{"formula": "Sr3Zr2PbO9", "sg": "P-3m1", "xc": "PBEsol", "volume [Å³/atom]": 14.4}
{"formula": "EuAl2Ge2", "sg": "No. 164", "xc": "r2SCAN", "volume [Å³/atom]": 22.1, "measured": "volume 22.51 Å³/atom (293 K, diffraction)"}
{"formula": "Sc4Pd2NiZn", "sg": "R-3m", "xc": "PBEsol", "volume [Å³/atom]": 17.1}
{"formula": "indium vanadate-V", "xc": "r2SCAN", "volume [Å³/atom]": 11.0, "measured": "InVO4 (Cmcm): volume 13.53 Å³/atom (diffraction)"}
{"formula": "CdGa4Sb4S", "sg": "No. 8", "xc": "PBEsol", "volume [Å³/atom]": 27.9}
{"formula": "Cu10AlZn3Ga2", "sg": "Amm2", "xc": "PET-OMAD-S (machine-learned potential)", "volume [Å³/atom]": 12.2}
{"formula": "V2PdAg", "sg": "No. 12", "xc": "optPBE-vdW", "volume [Å³/atom]": 14.9}
{"formula": "calcium molybdate (CaMoO4)", "sg": "No. 141", "xc": "HSE06", "volume [Å³/atom]": 15.0, "measured": "CaMoO4 (I41/a): volume 12.99 Å³/atom (298 K, diffraction)"}
{"formula": "Fe4Co3Pd", "sg": "No. 139", "xc": "r2SCAN", "remark": "doubtful: it relaxed to a cell whose proportions differ from the given one's by over 8%", "volume [Å³/atom]": 12.1}
{"formula": "NaCa2NTe", "sg": "No. 12", "xc": "PET-OMAD-S+D3(BJ) (machine-learned potential)", "volume [Å³/atom]": 20.6}
{"formula": "Li3PTe4", "sg": "No. 31", "xc": "PBEsol", "volume [Å³/atom]": 28.5}
{"formula": "RbInPo", "sg": "No. 63", "xc": "PBEsol", "volume [Å³/atom]": 40.8}
{"formula": "gadolinium bismuthide (GdBi)", "sg": "No. 225", "xc": "CHGNet 0.3.0 (machine-learned potential)", "volume [Å³/atom]": 32.7}
{"formula": "Ti5WGe2Si2", "sg": "No. 65", "xc": "PBEsol", "volume [Å³/atom]": 15.0}
{"formula": "Pb5GeSe6", "sg": "No. 189", "xc": "HSE12s", "volume [Å³/atom]": 28.2}
{"formula": "Ni4Au", "sg": "C2/m", "xc": "HSE06", "remark": "doubtful: the cell isn't fully relaxed", "volume [Å³/atom]": 13.1}
{"formula": "VMn2As", "sg": "No. 225", "xc": "PBEsol", "volume [Å³/atom]": 11.3}
{"formula": "Lu6In2S11O", "sg": "No. 1", "xc": "PBEsol", "volume [Å³/atom]": 22.3}
{"formula": "La6RhCo2", "sg": "No. 162", "xc": "PBEsol", "volume [Å³/atom]": 29.9}
{"formula": "SrYAgSSe2", "sg": "No. 63", "xc": "PBEsol", "volume [Å³/atom]": 23.5}
{"formula": "Hf4ZrSnN8", "sg": "No. 38", "xc": "PBEsol", "volume [Å³/atom]": 11.9}
{"formula": "VWPd", "sg": "No. 129", "xc": "HSE06", "volume [Å³/atom]": 14.6}
{"formula": "Nb4AlGeC2", "sg": "P-6m2", "xc": "r2SCAN", "volume [Å³/atom]": 14.5}
{"formula": "ε1-Cu3Ge", "sg": "Pmmn", "xc": "PET-OMAD-S (machine-learned potential)", "volume [Å³/atom]": 12.2}